Calculated properties

compound	space group	functional	formation energy [eV per atom]	lab value
CdSiP2	I-42d	r2SCAN+D3	-0.29	formation enthalpy -108.8 kJ/mol
La5Ge3	P63/mcm	RPBE	-0.70	-
KBaB5O9	P21/c	r²SCAN	-2.72	-
Ti<sub>3</sub>O<sub>5</sub>(OH)<sub>2</sub>	No. 12	optB86b-vdW	-2.61	-
HgF	No. 139	r2SCAN+D4	-1.37	formation enthalpy -485 kJ/mol for Hg2F2 (298 K)
Sr-åkermanite (Sr<sub>2</sub>MgSi<sub>2</sub>O<sub>7</sub>)	No. 113	optB88-vdW	-3.24	formation enthalpy -921.74 kcal/mol (298 K)
B2 MgAg	No. 221	r²SCAN	-0.22	formation enthalpy -37.6 kJ/mol (B2)
ScCl<sub>3</sub>	No. 148	optB88-vdW	-2.41	formation enthalpy -919 kJ/mol
Cd<sub>4</sub>As<sub>2</sub>Br<sub>3</sub>	No. 205	r²SCAN	-0.64	-
orthorhombic K<sub>3</sub>SbS<sub>4</sub>	-	MS2	-1.01	-
TiAu<sub>2</sub>	No. 139	rev-vdW-DF2	-0.47	-
B2 TiOs	No. 221	PET-MAD (a learned potential that was trained on r2SCAN), at its own relaxed structure and not DFT's	-0.83	-
1T-VSe<sub>2</sub>	-	PBE+D3	-0.69	-
cyanospinel K<sub>2</sub>Hg(CN)<sub>4</sub>	-	vdW-DF2	-0.10	formation enthalpy -32.2 kJ/mol
1T-ZrS<sub>2</sub>	-	PBE0	-1.76	formation enthalpy -1.98 eV/atom (powder, assessed value from the OECD NEA thermochemical review)
Ag2Nb(S2)(P2S6)	Pnma	r2SCAN-L	-0.46	-
Nb<sub>2</sub>CAs MAX phase	-	revTPSS	-0.77	-
AlB2-type CrB<sub>2</sub>	No. 191	PBEsol	-0.39	formation enthalpy -31 kcal/mol (C32, hexagonal)
ThOSe	P4/nmm	PBEsol	-2.97	-
rock-salt CaSe	-	SCAN	-2.28	formation enthalpy -368.2 kJ/mol (single crystal, 298 K)
delta-Y2S3	P21/m	vdW-DF2	-2.31	formation enthalpy -1180 kJ/mol (298 K)
Cr2N	P-31m	BEEF-vdW	-0.31	formation enthalpy -25.2 kcal/mol, or -0.364 eV/atom (298 K)
KCu<sub>3</sub>S<sub>2</sub>	No. 12	PBEsol	-0.49	-
Be2SiO4	R-3	PBEsol	-2.84	formation enthalpy -3.134 eV/atom (298 K)
α-KHF2	I4/mcm	PET-MAD (a learned potential that was trained on r2SCAN), at its own relaxed structure and not DFT's	-2.45	formation enthalpy -221.72 kcal/mol, or -2.4037 eV/atom (α, 298 K)
UO2	Fm-3m	BEEF-vdW	-3.36	formation enthalpy -1085 kJ/mol (298 K)
CsYTe3O8	R-3	rVV10	-1.84	-
half-Heusler MnIrSn	-	rev-vdW-DF2	-0.08	-
xenotime YPO<sub>4</sub>	No. 141	r2SCAN0	-3.38	-
rhombohedral Sb<sub>2</sub>Te<sub>3</sub>	-	r2SCAN0	-0.11	formation enthalpy -56.5 kJ/mol (rhombohedral, 298 K)
ReO3-type ScF<sub>3</sub>	-	BLYP	-4.12	formation enthalpy -1585.3 kJ/mol, or -4.1076 eV/atom (ReO3 type, 298 K)
α-SeO<sub>2</sub>	-	rev-vdW-DF2	-0.75	formation enthalpy -225 kJ/mol, or -0.777 eV/atom (298 K)